Simulation summary

* PdHgPb intermetallic [F-43m, #216]: r2SCAN, from the optical spectrum ω_p,intra 6.99 eV
* Y2Cu2In intermetallic [P4/mbm, #127]: r2SCAN, from the optical spectrum ω_p,intra 4.01 eV
* SrCu3Si (strontium copper silicide) [P4/nmm, #129]: r2SCAN, from the optical spectrum ω_p,intra 5.32 eV
* Li2Mg4Hf9N14 [P-3m1]: r2SCAN+rVV10, from the optical spectrum ω_p,intra 3.60 eV
* ScNi2Ga intermetallic [Fm-3m, #225]: r2SCAN, from the optical spectrum ω_p,intra 5.38 eV
* Ca2In3Al intermetallic [P3m1, #156]: r2SCAN, from the optical spectrum ω_p,intra 2.13 eV
* MgTi5N6 (magnesium titanium nitride) [C2/m, #12]: r2SCAN, from the optical spectrum ω_p,intra 5.18 eV
* ThCTe [C2/m]: r2SCAN, from the optical spectrum ω_p,intra 2.49 eV
* Na2TaWO6 (sodium tantalum tungsten oxide) [P4/mmm, #123]: r2SCAN+rVV10, from the optical spectrum ω_p,intra 3.93 eV
* LiPtAl2 intermetallic [Fm-3m, #225], wavelength: 800, thickness: 10: PBEsol, from the optical spectrum ω_p,intra 7.01 eV
* SnNb2CCl2 [P-3m1, #164], wavelength: 633, thickness: 10: PBEsol, from the optical spectrum ω_p,intra 5.74 eV
* RbPt2B2 (rubidium platinum boride) [I4/mmm, #139]: r2SCAN, from the optical spectrum ω_p,intra 4.98 eV
* Ca2PtGe3 (calcium platinum germanide) [P6/mmm, #191]: r2SCAN, from the optical spectrum ω_p,intra 3.32 eV
* TiSnS2 (titanium tin sulfide) [R-3m, #166]: r2SCAN+rVV10, from the optical spectrum ω_p,intra 5.25 eV
* PdAuTe4 [P2/m]: r2SCAN+rVV10, from the optical spectrum ω_p,intra 4.82 eV
* LiMgGa2 intermetallic [I4/mmm, #139]: r2SCAN, from the optical spectrum ω_p,intra 8.89 eV
* LuMgSn intermetallic [I4/mmm, #139]: r2SCAN+rVV10, from the optical spectrum ω_p,intra 3.33 eV
* 4Hc-TaSe2 [P63mc]: r2SCAN, from the optical spectrum ω_p,intra 2.81 eV [measured: TaSe2 (P63/mmc): plasma energy 0.746 eV (single crystal, along c, polarised reflectivity)]
* Sr2Pd2In intermetallic [C2/c, #15]: r2SCAN, from the optical spectrum ω_p,intra 2.63 eV
* LiCuS4 (lithium copper sulfide) [P2_1/c, #14]: r2SCAN, from the optical spectrum ω_p,intra 3.35 eV
* calcium nickel nitride (CaNiN) [P4/mmm, #123], wavelength: 633, thickness: 10: PBEsol, from the optical spectrum ω_p,intra 4.69 eV
* Mg2Pd intermetallic [Pnma, #62], wavelength: 633, thickness: 10: r2SCAN, from the optical spectrum ω_p,intra 6.49 eV
* Ba2CdTe [Fm-3m]: r2SCAN+rVV10, from the optical spectrum ω_p,intra 3.68 eV
* SrIn2Sn intermetallic [P4/mmm, #123]: r2SCAN, from the optical spectrum ω_p,intra 7.11 eV